Calculated properties

| formula | symmetry | functional | result | measured |
|---|---|---|---|---|
| sodium metaniobate | Pm-3m | GW (G0W0@PBE) | theoretical minimum direct band gap 3.542 eV | NaNbO3 (Pbcm): smallest direct gap = 4.45 eV (295 K, spectroscopic ellipsometry) |
| AlAuH4 | Cmmm | MS2 | near-Fermi-level density of states (DOS, window half-width ≈ 0.2 eV) 0.048 states/eV per atom | - |